tetragonal Pt2Si, (100)-plane biaxial strain: +1.2% | HSE06 | volume per atom: 15 Å³ per atom [measured: unstrained Pt2Si (I4/mmm): volume 15.49 Å³/atom (diffraction)]